K3Sb [P63/mmc] / GLLB-SC / calculated smallest direct gap 2.446 eV [measured: band gap = 1.1 eV (hexagonal, Na3As type, n-type)]
rutile-type iridium oxide, -1.2% biaxial strain parallel to (001) / PBEsol / volume 10.3 Å³ per atom [measured: unstrained IrO2 (P42/mnm): volume = 10.68 Å³/atom (diffraction)]
T2-MgAl2C2 [P-3m1], at 4 GPa / PW91 / calculated band gap 1.77 eV
InAl2PAs2 [I-4m2] / GFN1-xTB (tight binding) / shear modulus (Hill average) 17.26 GPa / Young's modulus (Hill average) 47.56 GPa / elastic constant C11 100.6 GPa / elastic constant C12 40.74 GPa / elastic constant C13 55.02 GPa / elastic constant C33 80.48 GPa